Calculations on potassium carbonate (K2CO3) (space group P-62m) with r2SCAN yield a V/N of 17 A^3/atom. Experiment gives K2CO3 (P21/c) a volume of 15.71 Å³/atom (diffraction).

With r2SCAN, we obtain for barium tetraborate (BaB4O7) (space group Pmn21) a V/N of 9 A^3/atom.